Task: estimate the WC result for Ti2Ir2Co2ZnAl (P-4m2).
Answer: net magnetization 0.1 μB/atom

Task: estimate the DFT (LDA) result for CrNi2Ga (P4/mmm).
Answer: net magnetization 0.8 μB/atom

Q: What does hybrid DFT (HSE06) give for Rb2FeSe2 (Ibam)?
A: The net magnetization is 0.8 μB/atom.

Q: What does DFT (PBEsol) give for USbTe (P4/nmm)?
A: The net magnetization is 0.9 μB/atom.
When it is measured, the saturation moment per atom is 0.64 μB (5 K, spontaneous moment from easy-axis magnetisation).